Computed values

Formula, Space group, Case, Method, Result, experiment
Y7InMo8F48, #148, -, r2SCAN+U, density 3.74 g/cm³; energy above competing phases 49 meV/atom, -
Hf3PSe3, #214, -, r2SCAN+rVV10, density 9.10 g/cm³; energy above competing phases -32 meV/atom; cohesive energy 6.03 eV/atom, -
Sc5Bi4Se, #139, (0 0 1) slab, RPBE, adsorption energy of O by RPBE -0.62 eV; adsorption energy of CO by RPBE -0.62 eV; adsorption energy of O less that of CO by RPBE 0.00 eV, -
Li2ZnSnS4, #7, -, r²SCAN, density 3.16 g/cm³; energy above competing phases -18 meV/atom; cohesive energy 3.52 eV/atom, Li2ZnSnS4 (phase not stated): density = 3.173 g/cm³ (calculated from X-ray cell)
Ag8Zn3Sc4ZrF28, P1, -, HSE06, theoretical least direct gap 3.27 eV, -
Zn4TeSe3, #160, -, HSE06, theoretical band gap 1.52 eV, -
Rb2Pt(CN)4 (rubidium tetracyanoplatinate), #74, -, r²SCAN, volume 21.1 Å³/atom, volume = 21.08 Å³/atom (diffraction)
CaMgNi4, #216, (1 1 0) slab, r²SCAN, work function 3.55 eV, -